Computed values

Measurements on LiTi2O4 (Fd-3m) find a volume of 10.55 Å³/atom (diffraction). With MACE-MPA-0 (machine-learned potential), we obtain for spinel LiTi$_2$O$_4$ in Fd-3m a mean atomic volume of 11 Å3/atom.
With PBEsol, we obtain for cubic perovskite SrTaO$_3$ in Pm-3m a mean atomic volume of 13 Å3/atom.
Calculations on rhombohedral bismuth phosphide in R3m with r²SCAN yield a mean atomic volume of 26 Å3/atom.
Experimentally, Ni (Fm-3m) at ambient pressure has a volume of 10.94 Å³/atom (293 K, diffraction). Calculations on cubic nickel in Fm-3m (at 12 GPa) with PBE yield a mean atomic volume of 10 Å3/atom.
In the lab, unstrained Cu2ZnSnS4 (I-4) shows a volume of 20.02 Å³/atom (293 K, diffraction). With MACE-MPA-0 (machine-learned potential), we obtain for tetragonal CZTS in I-42m (+1% uniaxial strain along [001]) a mean atomic volume of 20 Å3/atom.
With PET-MAD-S 1.6 (machine-learned potential), we obtain for rhombohedral lithium auride in R-3m a mean atomic volume of 16 Å3/atom.
Calculations on tetragonal HfZrGeSiO$_8$ in I-4 (-1.6% uniaxial strain along [001]) with PET-MAD-S 1.6 (machine-learned potential) yield a mean atomic volume of 10 Å3/atom.
When SiO2 (P3221) is measured, the volume is 12.56 Å³/atom (diffraction). With MACE-MPA-0 (machine-learned potential), we obtain for SiO2 in P6322 a mean atomic volume of 16 Å3/atom.